GeSb2STe3, sheet, +3% uniaxial strain in its plane, at right angles to a shortest lattice vector by PBEsol (remark: doubtful: the gap is so narrow that the bands may be inverted) => hole mass (harmonic mean over directions) 0.204 m_e
WReS3Te (P3m1) by SevenNet-0 (machine-learned potential) (remark: doubtful: it includes the strain energy of another functional's geometry) => formation energy -0.36 eV per atom
ordered Mg0.2Zn0.8O (P63mc) by rigid-ion Morse (force field) (remark: without LO-TO splitting) => highest zone-center phonon 695 cm⁻¹
NbMoS2Se2 (P-6m2) by LDA => density of states within about 0.2 eV of the Fermi level 0.487 states/eV per atom
Nb-Al compound NbAl5 (R-3c) by PBE => density of states within about 0.4 eV of the Fermi level 0.297 states/eV per atom
ScAs (scandium arsenide) (Fm-3m), at the lattice parameters of ScS by PBE => mean distance to the nearest neighbour 2.611 Å, mean distance from the As site to its 6 nearest neighbours 2.611 Å
Eu-Ga compound EuGa4 (I4/mmm), under biaxial strain of +3% in the (001) plane by PET-OMat-S (machine-learned potential) => volume 21.7 Å³ per atom; vs experiment: unstrained EuGa4 (I4/mmm): volume 20.94 Å³/atom (diffraction)
ordered PbS0.5Se0.5, two-dimensional (2D) nanosheet by LDA (remark: doubtful) => ionization energy 4.50 eV
Pb2AsF (Pmmn) by rSCAN (remark: doubtful) => density of states within about 0.2 eV of the Fermi level 0.065 states/eV per atom
LaOBiS2 (P4/nmm), uniaxial [110] strain of +1.5% by PBE+D3(BJ) => lattice constant a 4.048 Å, lattice constant c 13.84 Å, density 6.270 g/cm³, mean distance to the nearest neighbour 2.521 Å, shortest distance from S to its first shell of neighbours 2.499 Å, longest distance from S to its first shell of neighbours 2.899 Å; vs experiment: unstrained LaOBiS2 (tetragonal layered, CeOBiS2 type, P4/nmm): a = 4.065, c = 13.861 Å (300 K, synchrotron powder XRD)
Mn-Os-Co-Ni compound MnOsCoNi5 (Pmm2) by revPBE => magnetic moment 0.83 μB per atom
La2Ti2O5Se (P4/mmm) by PBEsol => density 6.282 g/cm³, mean distance to the nearest neighbour 2.168 Å, lattice constant a 3.987 Å, lattice constant c 8.855 Å, mean distance from the Se site to its 2 nearest neighbours 2.555 Å
Ca-In-Al compound CaIn2Al2 (Imm2) by LDA => volume 23.0 Å³ per atom
SrScSn2Si2 (Amm2), -1% biaxial strain in the (001) plane by PBEsol => lattice constant a 6.310 Å, lattice constant b 4.166 Å, lattice constant c 10.27 Å, density 5.241 g/cm³, mean distance to the nearest neighbour 2.865 Å, shortest distance from Sn to its first shell of neighbours 2.824 Å
Ta-Cd compound TaCd3 (Pm-3m) by SevenNet-0 (machine-learned potential) (remark: without LO-TO splitting) => highest zone-center phonon 147 cm⁻¹
NiBrI (R3m), under biaxial strain of +1.5% in the (0001) plane by vdW-DF-C09 => largest spin moment on one atom 1.277 μB
GeSi7 (R3m), -2.25% biaxial strain in the (0001) plane by PBE => hole mass (harmonic mean over directions) 0.211 m_e
B1 NaI, under biaxial strain of -1.2% in the (001) plane by PBEsol => energy relative to the unstrained cell 1.776 meV/atom, mean in-plane stress, positive in tension -0.549 GPa
CdI2-type FeBr2 (P-3m1) by HSE06 (remark: doubtful: the run may have ended in a false, metastable or unconverged electronic or spin state) => calculated band gap 0.00 eV
GaSc2AlN4 (P2/m) by PBE (remark: doubtful) => electron effective mass 0.43 electron masses
BaTiO3 (barium titanium oxide) (Pm-3m), at the lattice parameters of PbTiO3 by PBE+U => calculated smallest direct gap 2.239 eV; vs experiment: unstrained BaTiO3 (Pm-3m): band gap 3.41 eV (thermal gap from high-temperature equilibrium conductivity (above 600 C), conductivity minimum vs PO2)
Bi3Sb5 (R3m), +4.5% shear strain between [0001] and [11-20] by PET-OMat-S+D3(BJ) (machine-learned potential) => energy relative to the unstrained cell 5.064 meV/atom, shear stress 1.080 GPa
YScAl2N4 (yttrium scandium aluminum nitride) (Pmm2), under biaxial strain of -2.25% in the (100) plane by PBEsol => hole mass (harmonic mean over directions) 0.460 m_e
GaS (gallium sulfide), two-dimensional (2D) nanosheet by PBEsol => ionization energy 6.24 eV
Ag-Cu-Sn compound AgCu2Sn (Pmm2) by PET-OMat-S (machine-learned potential) => volume 16.3 Å³ per atom
WAs (tungsten arsenide) (I41md) by LDA => volume 15.8 Å³ per atom
wurtzite ZnTe, (0001) in-plane biaxial strain of +2.4%, no out-of-plane cell relaxation by PBE => calculated band gap 0.90 eV; vs experiment: ZnTe (P63mc): band gap 2.3 eV (nanostructure, micro-photoluminescence of single nanowires at room temperature)
BiCl3 (bismuth chloride), two-dimensional (2D) nanosheet by HSE06@PBE => calculated smallest direct gap 4.347 eV
Ge3Si3N8 (R3), +1.5% biaxial strain in the (0001) plane by PBE0@PBE => calculated band gap 4.63 eV
MoTe2, sheet by r2SCAN => electron affinity 3.93 eV
Ge3TiO8 (Cmmm) by PBE => hole mass (harmonic mean over directions) 1.224 m_e
Cd2CuO3 (cadmium copper oxide) (Immm) by PBEsol => density of states within about 0.2 eV of the Fermi level 0.140 states/eV per atom